Calculated properties

Task: estimate the r2SCAN meta-GGA result for Ta2W2Re3Ni2 in I4/mmm, tetragonal.
Answer: energy of formation -0.19 eV/atom

Q: What does r2SCAN meta-GGA give for PaGe2Si in P42/mmc?
A: The energy of formation is -0.37 eV/atom.

Task: estimate the r2SCAN+rVV10 result for MnOF2 in Cmc2_1, orthorhombic.
Answer: energy of formation -2.38 eV/atom

Q: What does r2SCAN meta-GGA give for potassium hexafluoroiodate in Pmn2_1, orthorhombic?
A: The energy of formation is -2.05 eV/atom.

Task: estimate the r2SCAN meta-GGA result for NiThS in P4/nmm, tetragonal.
Answer: energy of formation -1.20 eV/atom

Task: estimate the r2SCAN meta-GGA result for Ca2LuN2 in P6_3/mmc, hexagonal.
Answer: energy of formation -1.33 eV/atom

Q: What does r2SCAN meta-GGA give for Fe2VO5 in P-1?
A: The energy of formation is -1.97 eV/atom.

Q: What does r2SCAN+U give for Na3VNF5 in P-1, triclinic?
A: The energy of formation is -2.65 eV/atom.

Task: estimate the r2SCAN meta-GGA result for Li3Ti2VO6 in C2/m, monoclinic.
Answer: energy of formation -2.77 eV/atom

Q: What does r2SCAN+rVV10 give for ZnSn2Cl6 in C2, monoclinic?
A: The energy of formation is -1.22 eV/atom.

Q: What does r2SCAN meta-GGA give for ThPtGe in P6_3/mmc, hexagonal?
A: The energy of formation is -1.19 eV/atom.

Task: estimate the r2SCAN+D4 result for As4S7 in P-1, triclinic.
Answer: energy of formation 0.01 eV/atom

Task: estimate the r2SCAN+U result for lithium chromium oxide in R3m, rhombohedral.
Answer: energy of formation -2.38 eV/atom

Task: estimate the r2SCAN+rVV10 result for Sc(OH)2Br in P2_1/m, monoclinic.
Answer: energy of formation -2.07 eV/atom

Q: What does r2SCAN meta-GGA give for HfZrTi2Al2 in P-6m2?
A: The energy of formation is -0.35 eV/atom.

Q: What does GGA-PBEsol give for Ti5Sb3 in P6_3/mcm, hexagonal?
A: The energy of formation is -0.54 eV/atom.

Q: What does r2SCAN+U give for Cr2O3F in P1, triclinic?
A: The energy of formation is -2.35 eV/atom.

Q: What does GGA-PBE give for C15 ScCo2?
A: The energy of formation is -0.35 eV/atom.
Experimentally, it has a formation enthalpy of -97.49 kJ/mol (powder, direct synthesis calorimetry).

Task: estimate the r2SCAN meta-GGA result for TaNbS in P4/nmm.
Answer: energy of formation -0.77 eV/atom

Q: What does GGA-PBE give for K2MnTiS4 in C2, monoclinic?
A: The energy of formation is -1.19 eV/atom.

Q: What does r2SCAN meta-GGA give for LiBeSb in F-43m?
A: The energy of formation is -0.24 eV/atom.

Task: estimate the r2SCAN meta-GGA result for HoMgHO2 in R3m, rhombohedral.
Answer: energy of formation -2.56 eV/atom

Task: estimate the r2SCAN meta-GGA result for Li6NiN3 in Cmcm, orthorhombic.
Answer: energy of formation -0.31 eV/atom

Task: estimate the HSEsol result for Tl2HgSnTe4 in I-42m, tetragonal.
Answer: energy of formation -0.28 eV/atom